At the rVV10 level, Ti3STe5 [P3m1] (on the lattice of Zr3STe5) shows a min. optical phonon freq. at Γ (imag. as negative) of 13.66 cm-1. At the DFT-PBEsol level, ZrAg5 [P4/mmm] (remark: without LO-TO splitting) shows a highest Γ-point phonon frequency of 183 cm-1. According to LDA (VWN), GeO4Zr [Cmmm] has a conduction-band effective mass of 0.37 mₑ. At the DFT-HSE06 level, GaIn4N5 [I4/m] shows a density of 8.349 g/cm^3, an average nearest-neighbor distance ⟨d_NN⟩ of 2.212 angstrom, an a-axis lattice constant of 7.207 angstrom, a lattice parameter c of 4.588 angstrom and an average In-site bond length (6 nearest neighbors) of 2.306 angstrom. At the DFT-HSE06 level, hexagonal Ga2S3 [P61] (-1% biaxial strain in the (11-20) plane) shows a theoretical E_g (direct) of 3.005 eV. Measurements on unstrained Ga2S3 (Cc) find a band gap of 3.4 eV. According to rVV10, HfPtSSe3 [P3m1] (at 1.5 GPa) (remark: without LO-TO splitting) has a highest Γ-point phonon frequency of 287 cm-1. According to DFT-PBEsol, Cl4Rb2Zn [I4/mmm] has a heat of formation of -1.65 eV/atom. According to PET-OMat-S (machine-learned potential), Al2CaO4 [P21/m] (+2.4% uniaxial strain along [100]) has an E_strain of 6.673 meV per atom and a uniaxial stress σ (positive in tension) of 8.236 GPa. According to DFT-r2SCAN, RbBrF2 [R-3m] (-2.25% biaxial strain in the (0001) plane) has a min. optical phonon freq. at Γ (imag. as negative) of 72.35 cm-1, a mean high-frequency relative permittivity of 2.127, a n_avg (long-wavelength limit, mean over directions) of 1.458 and a refractive index difference n_e − n_o of 0.206. At the BEEF-vdW level, IrLiTe2 [P-3m1] (+2.25% shear strain between [11-20] and [1-100]) shows a min. optical phonon freq. at Γ (imag. as negative) of 136.3 cm-1. According to HISS, AgPd5Se [P4/mmm] has a volume of 16.1 Å³ per atom. At the OFR2 level, BaHfO6Sc2 [R3] shows a conduction-band effective mass of 1.87 mₑ. At the DFT (LDA) level, Pt2S2SeTe [Pm] shows a density of states within about 0.4 eV of the Fermi energy of 0.274 states/eV per atom. At the PET-MAD-S 1.6 (machine-learned potential) level, rocksalt CTi (+0.75% uniaxial strain along [001]) (remark: without LO-TO splitting) shows a highest Γ-point phonon frequency of 472 cm-1. At the DFT-HSE06 level, HfNbZn2 [Fm-3m] (remark: doubtful: the cell is unstable against strain in DFT) shows a single-crystal elastic constant C11 of 89.27 GPa, a single-crystal elastic constant C12 of 156.4 GPa and a single-crystal elastic constant C44 of 71.59 GPa. At the optB86b-vdW level, BeCN2 [I-4m2] (+3% biaxial strain in the (001) plane) shows a volume of 10.0 Å³ per atom. At the DFT (LDA) level, TaZr2 [P6/mmm] (remark: without LO-TO splitting) shows a highest Γ-point phonon frequency of 186 cm-1. According to DFT-HSE06, AlCNbTi [P63mc] has a density of states within about 0.2 eV of the Fermi energy of 0.270 states/eV per atom. According to PET-OMat-S (machine-learned potential), HfSiZr [P4/nmm] has an incompressibility of 124 GPa. At the DFT-PBEsol level, B4Ta [P63/mmc] shows a volume of 8.6 Å³ per atom. At the DFT-r2SCAN level, Ga2In6Mn [P-62m] shows a density of 7.076 g/cm^3, an average nearest-neighbor distance ⟨d_NN⟩ of 2.864 angstrom, an a-axis lattice constant of 7.653 angstrom, a lattice parameter c of 4.087 angstrom and a mean first-shell distance at the In site of 3.254 angstrom. According to DFT-r2SCAN, Au2Br4CsRb5 [C2/m] has an a-axis lattice constant of 8.560 angstrom, a lattice parameter b of 14.91 angstrom, a lattice parameter c of 8.557 angstrom, a density of 4.106 g/cm^3, an average nearest-neighbor distance ⟨d_NN⟩ of 3.445 angstrom and an angle β between the conventional lattice vectors a and c of 109.4 °. At the DFT-r2SCAN level, GeNiSn [F-43m] (remark: doubtful) shows a density of states within about 0.4 eV of the Fermi energy of 0.328 states/eV per atom. At the DFT-r2SCAN level, S3Sc2 [C2/m] (-0.75% uniaxial strain along [010]) shows a volume of 21.3 Å³ per atom. According to PET-OMat-S (machine-learned potential), 10H-CSi [P3m1] has a volume of 10.5 Å³ per atom. As measured, it has a volume of 10.34 Å³/atom (diffraction). According to DFT (LDA), CGe2Si [P-4m2] (+1.5% uniaxial strain along [110]) has a density of states within about 0.2 eV of the Fermi energy of 0.062 states/eV per atom, an E_strain of 1.529 meV per atom and a uniaxial stress σ (positive in tension) of 2.279 GPa. According to DFT-HSE06, Ag5Sr [P6/mmm] (+3% biaxial strain in the (11-20) plane) has a theoretical E_gap of 0.00 eV. At the Stillinger-Weber (force field) level, HgZn3SeTe3 [R3m] (at 1 GPa) shows a volume of 27.5 Å³ per atom. At the WC level, CdN2Pb [I-42d] shows an incompressibility of 106 GPa. At the RPA@r2SCAN level, CTiV [P3m1] (1 + 1 superlattice) (remark: doubtful: it includes the strain energy of another functional's geometry) shows a heat of formation of -0.53 eV/atom. According to r2SCAN+rVV10, AlCu2Ni2 [I4/mmm] (-1% biaxial strain in the (001) plane) has a volume of 11.2 Å³ per atom. According to BLYP, Co2GaHf [P4/mmm] has a density of states within about 0.4 eV of the Fermi energy of 0.808 states/eV per atom.